{"formula": "As3Sb", "sg": "Pm", "case": "at p = 0.5 GPa", "xc": "PET-OMAD-S+D3(BJ) (machine-learned potential)", "remark": "without LO-TO splitting", "highest phonon wavenumber at q = 0 (without LO–TO splitting) [cm-1]": 206}
{"formula": "cubic strontium titanate", "sg": "Pm-3m", "measured": "highest zone-centre phonon = 546 cm⁻¹ (cubic perovskite, earlier experimental reports)", "xc": "r2SCAN+D3(BJ)", "remark": "without LO-TO splitting", "highest phonon wavenumber at q = 0 (without LO–TO splitting) [cm-1]": 543}
{"formula": "Ag2Ba2CTe", "sg": "P-6m2", "xc": "PET-OMAD-S (machine-learned potential)", "remark": "without LO-TO splitting", "highest phonon wavenumber at q = 0 (without LO–TO splitting) [cm-1]": 208}
{"formula": "potassium lanthanum zirconium oxide KLaZr2O6", "sg": "P4/mmm", "xc": "DFT-PBE", "remark": "without LO-TO splitting", "highest phonon wavenumber at q = 0 (without LO–TO splitting) [cm-1]": 733}
{"formula": "wurtzite indium nitride", "sg": "P63mc", "case": "(10-10) plane strained biaxially by -3%", "measured": "InN (F-43m): highest zone-centre phonon = 457 cm⁻¹ (film, Raman scattering)", "xc": "PET-OMat-S (machine-learned potential)", "remark": "without LO-TO splitting", "highest phonon wavenumber at q = 0 (without LO–TO splitting) [cm-1]": 563}
{"formula": "α-LiAlO2", "sg": "R-3m", "xc": "CHGNet 0.3.0+D3(BJ) (machine-learned potential)", "remark": "without LO-TO splitting", "highest phonon wavenumber at q = 0 (without LO–TO splitting) [cm-1]": 645}
{"formula": "BN", "sg": "F-43m", "case": "+3% uniaxial strain along [111]", "measured": "unstrained BN (zinc blende (cubic), F-43m): highest zone-centre phonon = 1056 cm⁻¹ (Raman scattering)", "xc": "DFT-PBEsol", "remark": "without LO-TO splitting", "highest phonon wavenumber at q = 0 (without LO–TO splitting) [cm-1]": 1049}
{"formula": "Zr2GeSiS2", "sg": "P-4m2", "xc": "BLYP", "remark": "without LO-TO splitting", "highest phonon wavenumber at q = 0 (without LO–TO splitting) [cm-1]": 282}
{"formula": "Ge2Si", "sg": "C2/m", "xc": "GFN1-xTB (tight binding)", "remark": "without LO-TO splitting", "highest phonon wavenumber at q = 0 (without LO–TO splitting) [cm-1]": 385}
{"formula": "aluminum niobate", "sg": "Cmmm", "xc": "DFT-PBE", "remark": "without LO-TO splitting", "highest phonon wavenumber at q = 0 (without LO–TO splitting) [cm-1]": 799}
{"formula": "Cr3TaCN3", "sg": "P3m1", "case": "-1.6% uniaxial strain along [0001]", "xc": "DFT-PBEsol", "remark": "without LO-TO splitting", "highest phonon wavenumber at q = 0 (without LO–TO splitting) [cm-1]": 765}
{"formula": "Ba2PCl", "sg": "R-3m", "case": "ε_[11-20] = -1.6%, uniaxial", "xc": "DFT-PBEsol", "remark": "without LO-TO splitting", "highest phonon wavenumber at q = 0 (without LO–TO splitting) [cm-1]": 226}
{"formula": "CdMgO2", "sg": "P3m1", "xc": "DFT-PBE", "remark": "without LO-TO splitting", "highest phonon wavenumber at q = 0 (without LO–TO splitting) [cm-1]": 533}
{"formula": "CSn2N4", "sg": "Pm", "xc": "PET-MAD-S 1.6 (machine-learned potential)", "remark": "without LO-TO splitting", "highest phonon wavenumber at q = 0 (without LO–TO splitting) [cm-1]": 1302}
{"formula": "sodium chloride", "sg": "Fm-3m", "case": "using the NaBr cell parameters", "measured": "NaCl (Fm-3m): highest zone-centre phonon = 164 cm⁻¹ (film, far-infrared transmission)", "xc": "PBE+D3(BJ)", "remark": "doubtful; without LO-TO splitting", "highest phonon wavenumber at q = 0 (without LO–TO splitting) [cm-1]": 134}
{"formula": "GeSi2", "sg": "P-3m1", "case": "(0001) plane strained biaxially by +2%", "xc": "Tersoff (force field)", "remark": "without LO-TO splitting", "highest phonon wavenumber at q = 0 (without LO–TO splitting) [cm-1]": 509}
{"formula": "AlGa3P4", "sg": "P-43m", "case": "+3% biaxial strain in the (001) plane", "xc": "DFT-PBEsol", "remark": "without LO-TO splitting", "highest phonon wavenumber at q = 0 (without LO–TO splitting) [cm-1]": 414}
{"formula": "4H-silicon", "sg": "P63/mmc", "measured": "Si (diamond cubic, Fd-3m): highest zone-centre phonon = 520 cm⁻¹ (single crystal, micro-Raman)", "xc": "PET-OMat-S (machine-learned potential)", "remark": "without LO-TO splitting", "highest phonon wavenumber at q = 0 (without LO–TO splitting) [cm-1]": 506}
{"formula": "intermetallic Ru3Rh", "sg": "P-6m2", "case": "(0001) plane strained biaxially by -1.5%", "xc": "DFT-PBE", "remark": "without LO-TO splitting", "highest phonon wavenumber at q = 0 (without LO–TO splitting) [cm-1]": 254}
{"formula": "BiSbTe3", "case": "isolated sheet", "xc": "PET-OMat-S (machine-learned potential)", "remark": "without LO-TO splitting", "highest phonon wavenumber at q = 0 (without LO–TO splitting) [cm-1]": 165}
{"formula": "hcp Ru", "sg": "P63/mmc", "case": "-0.8% biaxial strain in the (10-10) plane", "xc": "EAM (force field)", "remark": "without LO-TO splitting", "highest phonon wavenumber at q = 0 (without LO–TO splitting) [cm-1]": 306}
{"formula": "KLaHf2S6", "sg": "P4/mmm", "xc": "DFT (r2SCAN)", "remark": "without LO-TO splitting", "highest phonon wavenumber at q = 0 (without LO–TO splitting) [cm-1]": 446}
{"formula": "intermetallic TiTaW2", "sg": "Cmm2", "xc": "PET-OMat-S (machine-learned potential)", "remark": "without LO-TO splitting", "highest phonon wavenumber at q = 0 (without LO–TO splitting) [cm-1]": 203}
{"formula": "cubic potassium bismuthide", "xc": "DFT-PBEsol", "remark": "without LO-TO splitting", "highest phonon wavenumber at q = 0 (without LO–TO splitting) [cm-1]": 112}